First-principles data

compound & space group & functional & remark & E$_f$ [eV per atom] & experimental value \\
\hline
Cl8 K2 Mg2 Pd1 & C2/m & PET-OMat-S (machine-learned potential) & - & -1.7 & - \\
Cu2Cr3VS8 & R-3m & r²SCAN & - & -0.9 & - \\
In1 Mg2 O6 Sb1 & R3 & r²SCAN & - & -2.3 & - \\
Pt2 S4 Te2 Zr1 & C2/m & r²SCAN & - & -0.7 & - \\
Pb1 Sn1 Te2 & P1 & r2SCAN+rVV10 & doubtful: it includes the strain energy of another functional's geometry & -0.4 & - \\
In1 Pd3 Y2 & P4/mmm & HSE06 & - & -0.9 & - \\
gold monosulfide & P2$_1$/c & HSE06+D3(BJ) & doubtful: it includes the strain energy of another functional's geometry & 0.0 & - \\
As2 Cd2 Sr1 & P$\bar{3}$m1 & PBEsol & - & -0.6 & - \\
Ni5AuIn9 & P31m & AM05 & doubtful: it includes the strain energy of another functional's geometry & -0.1 & - \\
strontium subnitride & R$\bar{3}$m & rVV10 & - & -0.7 & - \\
rubidium tetrachloroaurate & C2/c & SCAN+rVV10 & doubtful: it includes the strain energy of another functional's geometry & -1.2 & formation enthalpy -614 kJ/mol (isoperibol solution calorimetry) \\
Sb2 Se2 Te1 & R3m & r2SCAN+rVV10 & - & -0.2 & - \\
Nb2 O6 Pb1 & C2/c & r²SCAN & - & -2.7 & - \\
Co6 Pt5 Ti1 & Cmmm & r²SCAN & doubtful & -0.2 & - \\
C1 Ge1 Sc6 & P2/m & MACE-MPA-0 (machine-learned potential) & - & -0.2 & - \\
Se4 Ta1 Te2 Zr2 & P3m1 & SCAN+rVV10 & - & -1.0 & - \\
Se4 Sn3 Te2 & P$\bar{6}$m2 & r2SCAN+D3(BJ) & - & -0.1 & - \\
Al1 Cl4 F4 K2 Sc1 & I4/mmm & SG4 & - & -2.7 & - \\
Mg2ZnAl & P63/mmc & MS-PBEl & - & 0.0 & - \\
Mg1 Ni3 O4 & Pm$\bar{3}$n & PBEsol & - & -1.4 & - \\
C$_6$H$_9$AlF$_3$NO & P2$_1$/c & optPBE-vdW & - & -0.9 & - \\
1T-tin(IV) selenide & P$\bar{3}$m1 & rev-vdW-DF2 & - & -0.3 & formation enthalpy -124.7 kJ/mol (298 K) \\
S3 Sb1 Sc4 & Pmm2 & HSE06 & - & -1.7 & - \\
As2 Bi3 In7 Sb2 & R3m & PET-MAD-S 1.6 (machine-learned potential) & - & -0.2 & - \\
Cd3Hg3S2Se4 & P3m1 & SevenNet-0 (machine-learned potential) & - & -0.4 & - \\
Nb1 Rh1 V4 & F$\bar{4}$3m & HSE06 & doubtful: it includes the strain energy of another functional's geometry & -0.1 & - \\
Al1 Au8 Zn2 & C2/m & PBEsol & - & -0.2 & - \\
Zr3PtNiAgAl3 & P-62c & PBEsol & - & -0.7 & - \\
C1 S2 Ta1 V1 & P3m1 & rVV10 & - & -0.9 & - \\
Ag3 Rh1 Sr4 & R$\bar{3}$m & LDA & - & -0.2 & - \\
Heusler ZrPd$_2$In & - & rMS-RPBEl & - & -0.8 & - \\
Tl2RbAsF6 & Fm-3m & HSE06 & - & -2.1 & - \\